Simulation summary

formula; space group; case; theory; remark; result; lab value
Hf4CuC2S; P-6m2; -; optB88-vdW; -; density of states within about 0.2 eV of the Fermi level 0.614 states/eV per atom; -
NaCu3SSe; P3m1; -; PET-OMAD-S (machine-learned potential); -; volume 21.0 Å³ per atom; -
Ba2AuO2I; R-3m; -; mBJ; -; theoretical band gap 3.25 eV; -
ScAgZrS4; Imma; -; r2SCAN+rVV10; -; formation energy -1.69 eV per atom; -
MgO; P3m1; under +1.2% shear between [1-100] and [11-20]; DFT (r2SCAN); -; "lowest optical phonon at the zone centre (negative if imaginary) 86.57 cm⁻¹; mean electronic relative permittivity 2.831; long-wavelength refractive index (mean over directions) 1.683"; "unstrained MgO (periclase, Fm-3m): refractive index = 1.74 (visible light); unstrained MgO (rocksalt, Fm-3m): electronic permittivity = 2.95 (single crystal, 295 K, infrared reflectance)"
KNa2LaI6; R3; +0.5% biaxial strain in the (0001) plane; DFT (PBEsol); without LO-TO splitting; highest zone-center phonon frequency 150 cm⁻¹; -
Rb5AuO2Te; P4/mmm; -; PET-OMAD-S (machine-learned potential); -; bulk modulus 22 GPa; -
VF5; Cc; at 1 GPa; rVV10; doubtful: two programs disagree under rVV10; volume 13.3 Å³ per atom; VF5 (Pnma) at ambient pressure: volume = 14.16 Å³/atom (diffraction)
Te; P3121; at 2 GPa; DFT (PBEsol); -; theoretical band gap 0.00 eV; Te (P3221) at ambient pressure: band gap = 0.33 eV
CaZnGa2Al; I-4m2; -; DFT (PBEsol); -; formation energy -0.39 eV per atom; -
MgZn2Te3; Imm2; -; PET-OMAD-S+D3(BJ) (machine-learned potential); -; formation energy -0.45 eV per atom; -
Ba2SnPbO6; Fm-3m; -; rev-vdW-DF2; -; "shear modulus (Hill average) 80.70 GPa; Young's modulus (Hill average) 198.8 GPa; highest zone-centre vibration of the computed cell 714.2 cm⁻¹; Poisson's ratio (Hill average) 0.232; longitudinal speed of sound in a polycrystal 5.520 km/s; transverse speed of sound in a polycrystal 3.261 km/s"; -
Cd2HgBeS4; Pmm2; -; r2SCAN0+SOC; -; theoretical smallest direct gap 2.852 eV; -
AlB2-type CaSi2; P6/mmm; at 5 GPa; hybrid DFT (HSE06); -; theoretical band gap 0.00 eV; CaSi2 (Cc type, tetragonal) at ambient pressure: band gap = 0 eV (a metal, no gap)
Ti2LiSb3; P-4m2; -; DFT (PBEsol); -; formation energy -0.42 eV per atom; -
tetragonal perovskite SrRuO3; I4/mcm; under uniaxial strain of +1% in the [001] direction; hybrid DFT (HSE06); -; theoretical band gap 0.00 eV; unstrained SrRuO3 (Pnma): band gap = 0 eV (a metal, no gap)
HgZn2S2Se; Imm2; -; DFT (r2SCAN); -; volume 22.5 Å³ per atom; -
Pb2SbAsO4I2; Amm2; -; MACE-MPA-0+D3(BJ) (machine-learned potential); -; volume 21.1 Å³ per atom; -
Na2HfSeO6; R-3; -; MACE-MPA-0 (machine-learned potential); without LO-TO splitting; highest zone-center phonon frequency 752 cm⁻¹; -
Sc2SiGeO7; Cm; -2.25% (001) biaxial strain, out-of-plane dimension fixed; r2SCAN+D3(BJ)-ATM; -; theoretical band gap 5.32 eV; -
roquesite (CuInS2); -; +3% equibiaxial strain in (001); DFT (LDA); without LO-TO splitting; highest zone-center phonon frequency 318 cm⁻¹; unstrained CuInS2 (I-42d): highest zone-centre phonon = 328 cm⁻¹ (infrared spectroscopy)
Y4Sc2C3; C2/m; -; DFT (r2SCAN); -; lowest optical phonon at the zone centre (negative if imaginary) 123.2 cm⁻¹; -
K4Se3S; P3m1; -; r2SCAN+D3(BJ); -; mean electron effective mass 0.56 electron masses; -
TaNbW6; P4/mmm; -; PET-OMat-S (machine-learned potential); -; "shear modulus (Hill average) 107.3 GPa; Young's modulus (Hill average) 283.9 GPa; elastic constant C11 405.0 GPa; elastic constant C12 208.7 GPa; elastic constant C13 184.3 GPa; elastic constant C33 430.7 GPa"; -